{"compound": "Al₂GaP₃", "space_group": "Immm", "method": "DFT (PBEsol)", "density of states N(E) averaged over approximately E_F ± 0.2 eV [states/eV per atom]": 0.430}
{"compound": "BaPdGa₆", "space_group": "P4/mmm", "system": "biaxially strained by -1% in the (001) plane", "method": "r2SCAN meta-GGA", "remark": "doubtful", "density of states N(E) averaged over approximately E_F ± 0.2 eV [states/eV per atom]": 0.310}
{"compound": "bismuth selenobromide", "space_group": "P3m1", "method": "vdW-DF3-opt2", "E_f [eV atom⁻¹]": -0.7}
{"compound": "M-type LuTaO4", "space_group": "C2/c", "system": "+0.5% biaxial strain in the (001) plane", "method": "SCAN", "theoretical lowest direct bandgap [eV]": 4.700}
{"compound": "LaPd₆Pb", "space_group": "P4/mmm", "method": "MACE-MPA-0 (machine-learned potential)", "remark": "without LO-TO splitting", "ω_max(Γ) [cm^-1]": 149}
{"compound": "Ca₂Si₃O₈", "space_group": "C2/m", "method": "DFT (PBEsol)", "average electron effective mass [m0]": 0.48}
{"compound": "CrPt₆Au", "space_group": "P4/mmm", "system": "(110)-layered antiferromagnetic order", "method": "r2SCAN meta-GGA", "density of states N(E) averaged over approximately E_F ± 0.4 eV [states/eV per atom]": 1.029, "max. atomic spin moment m_s [Bohr magnetons]": 3.110}
{"compound": "Sn2Cd2SeTe3", "space_group": "R-3m", "method": "DFT (PBEsol)", "E_f [eV atom⁻¹]": -0.3}
{"compound": "AuCuZn₂", "space_group": "Pmmn", "system": "biaxially strained by -2.4% in the (001) plane", "method": "DFT (PBEsol)", "density of states N(E) averaged over approximately E_F ± 0.2 eV [states/eV per atom]": 0.285, "strain energy per atom [meV per atom]": 3.765, "average in-plane stress (tensile positive) [GPa]": -2.195}
{"compound": "ScTaCoSi₂", "space_group": "C2/m", "method": "PET-OMat-S (machine-learned potential)", "polycrystalline shear modulus in the Voigt-Reuss-Hill approximation [GPa]": 95.95, "VRH-averaged elastic modulus E [GPa]": 240.6, "Voigt-Reuss-Hill Poisson ratio ν_VRH": 0.254, "longitudinal acoustic velocity (polycrystalline average) [km s⁻¹]": 6.178, "polycrystalline transverse sound velocity [km s⁻¹]": 3.549, "Debye temperature from elastic constants [K]": 477.3}
{"compound": "La₂Mo₂C₃", "space_group": "C2/m", "system": "biaxially strained by -1.5% in the (100) plane", "method": "r2SCAN meta-GGA", "remark": "doubtful: the average over energy may be far from the value at the Fermi level itself, and can even change the other way", "density of states N(E) averaged over approximately E_F ± 0.2 eV [states/eV per atom]": 0.396}
{"compound": "ordered CrGaSe₀.₅S₂.₅", "space_group": "Cm", "system": "(001)-layered antiferromagnetic order", "method": "HSEsol", "theoretical lowest direct bandgap [eV]": 2.322, "max. atomic spin moment m_s [Bohr magnetons]": 3.083}
{"compound": "FePt₆Pd", "space_group": "P4/mmm", "method": "DFT-LDA", "E_f [eV atom⁻¹]": -0.1}
{"compound": "Al₅PtNi₂", "space_group": "I4/mmm", "method": "HSE06 hybrid DFT", "elastic stiffness c33 [GPa]": 181.9, "elastic stiffness c44 [GPa]": 74.48, "Voigt-Reuss-Hill Poisson ratio ν_VRH": 0.322, "longitudinal acoustic velocity (polycrystalline average) [km s⁻¹]": 5.849, "polycrystalline transverse sound velocity [km s⁻¹]": 2.996, "Debye temperature from elastic constants [K]": 421.9}
{"compound": "lithium aluminum selenide", "space_group": "Pmm2", "method": "r2SCAN meta-GGA", "atomic volume [Å³ per atom]": 23}
{"compound": "ordered In₀.₂₅Ga₀.₇₅TlSe₂", "space_group": "P3m1", "system": "biaxially strained by -0.5% in the (0001) plane", "method": "r2SCAN+D3(BJ)", "unit-cell edge length a [angstrom]": 3.937, "c-axis length [angstrom]": 33.30, "density [g/cm3]": 6.587, "average nearest-neighbor distance [angstrom]": 2.599, "shortest In–X distance (X in the first shell) [angstrom]": 2.620, "d_max from In to its first coordination shell [angstrom]": 2.785}
{"compound": "LaGa₂", "space_group": "P6/mmm", "system": "biaxially strained by -3.6% in the (112̄0) plane", "method": "PET-MAD-S 1.6 (machine-learned potential)", "remark": "without LO-TO splitting", "ω_max(Γ) [cm^-1]": 244}
{"compound": "CsNaHgBi", "space_group": "R3m", "method": "optB86b-vdW", "remark": "doubtful: it includes the strain energy of another functional's geometry", "E_f [eV atom⁻¹]": -0.3}
{"compound": "lead metaantimonate", "space_group": "P3̄1m", "system": "uniaxial strain ∥ [11̄00]: +1.5%, transverse dimensions constant", "method": "HSE06@PBE", "theoretical band-gap energy [eV]": 3.0, "measured": "PbSb2O6 (P-31m): optical gap 3.54 eV (taking the edge as indirect, at an unstated temperature, by diffuse reflectance, on a powder)"}
{"compound": "Ir8FeCo", "space_group": "Cmmm", "method": "r2SCAN meta-GGA", "density [g/cm3]": 19.86, "average nearest-neighbor distance [angstrom]": 2.669, "unit-cell edge length a [angstrom]": 3.830, "b-axis length [angstrom]": 18.84, "c-axis length [angstrom]": 3.831, "average Ir-site bond length (12 nearest neighbors) [angstrom]": 2.701}
{"compound": "VFe₂S₄", "space_group": "Cm", "method": "BEEF-vdW", "remark": "doubtful: the cells may be in different spin or electronic states, so their differences needn't come from the stated change", "density of states N(E) averaged over approximately E_F ± 0.2 eV [states/eV per atom]": 0.643}
{"compound": "OsTlBr₆", "space_group": "R3̄m", "system": "+1.5% strain applied along the [112̄0] axis", "method": "HSE06 hybrid DFT", "net magnetic moment μ [μB per atom]": 0.0}
{"compound": "TaW₂B₄", "space_group": "Immm", "system": "under +3.38% shear between [100] and [010]", "method": "DFT (PBEsol)", "remark": "doubtful: the differences between the cells may be largely numerical noise or rounding", "R(589 nm) [%]": 68.16, "real part of the complex refractive index at 589 nm": 2.727, "real part of the complex refractive index at 193 nm": 2.189}
{"compound": "MoFe3B4", "space_group": "Cc", "method": "r2SCAN meta-GGA", "density of states N(E) averaged over approximately E_F ± 0.4 eV [states/eV per atom]": 0.516, "spin polarization P close to the Fermi level [%]": -31.61, "max. atomic spin moment m_s [Bohr magnetons]": 2.421, "relative energy vs. Pm ordering [meV per atom]": 43.82}
{"compound": "TaGeNi₁₂Ga₂", "space_group": "I4/mmm", "system": "biaxially strained by -3% in the (001) plane", "method": "r2SCAN meta-GGA", "atomic volume [Å³ per atom]": 11}
{"compound": "SnPt₂S₂Se₄", "space_group": "P3̄m1", "method": "r2SCAN+D3(BJ)", "density [g/cm3]": 7.455, "average nearest-neighbor distance [angstrom]": 2.532, "unit-cell edge length a [angstrom]": 3.703, "c-axis length [angstrom]": 16.68, "average Sn-site bond length (6 nearest neighbors) [angstrom]": 2.584}
{"compound": "Hf₅MnCo₄", "space_group": "P4/mmm", "method": "r2SCAN meta-GGA", "density [g/cm3]": 12.44, "average nearest-neighbor distance [angstrom]": 2.719, "unit-cell edge length a [angstrom]": 3.157, "c-axis length [angstrom]": 15.85, "average Mn-site bond length (8 nearest neighbors) [angstrom]": 2.710}
{"compound": "ZrCoSi", "space_group": "P6₃mc", "method": "DFT (PBEsol)", "atomic volume [Å³ per atom]": 15}
{"compound": "C₈O₄S₂", "space_group": "Pnnm", "system": "lattice fixed to that of C₈O₄Se₂", "method": "HLE17", "remark": "doubtful", "average electron effective mass [m0]": 4.32}
{"compound": "Sc3C2", "space_group": "P-3m1", "method": "PET-MAD-S 1.6 (machine-learned potential)", "remark": "doubtful: it relaxed to a cell whose proportions differ from the given one's by over 8%", "elastic stiffness c44 [GPa]": 68.30, "Voigt-Reuss-Hill Poisson ratio ν_VRH": 0.218}
{"compound": "AuInSn", "space_group": "P4mm", "system": "at 4 GPa", "method": "DFT-LDA", "density of states N(E) averaged over approximately E_F ± 0.2 eV [states/eV per atom]": 0.406}
{"compound": "K3Nb2S11", "space_group": "C2/c", "method": "PET-OMAD-S (machine-learned potential)", "atomic volume [Å³ per atom]": 26, "measured": "volume 26.06 Å³/atom (diffraction)"}